Task: estimate the GGA-PBEsol result for CaMn2O3 (space group Immm).
Answer: volume 12 Å³ per atom

Q: What does GGA-PBEsol give for Ni2In3 (space group P-3m1) ([11-20] axis strained uniaxially by -1.5%)?
A: The volume is 17 Å³ per atom.
When unstrained Ni2In3 (P-3m1) is measured, the volume is 17.65 Å³/atom (diffraction).

Task: estimate the PET-OMat-S (machine-learned potential) result for Zr2Nb2Ge3 (space group C2/m).
Answer: volume 19 Å³ per atom

Task: estimate the PET-OMat-S (machine-learned potential) result for filled skutterudite CeRu4Sb12.
Answer: volume 24 Å³ per atom

Task: estimate the BEEF-vdW result for Ti3Co2NiSi3 (space group P3m1).
Answer: volume 15 Å³ per atom

Q: What does PET-OMat-S (machine-learned potential) give for Sr4PdAg3 (space group R-3m)?
A: The volume is 29 Å³ per atom.

Q: What does HSE give for CdBi2O4 (space group C2/m)?
A: The volume is 16 Å³ per atom.
Experimentally, CdBi2O4 (I41/amd) has a volume of 17.49 Å³/atom (293 K, diffraction).

Q: What does r2SCAN+rVV10 give for C5FeSe5 (space group C2/c)?
A: The volume is 25 Å³ per atom.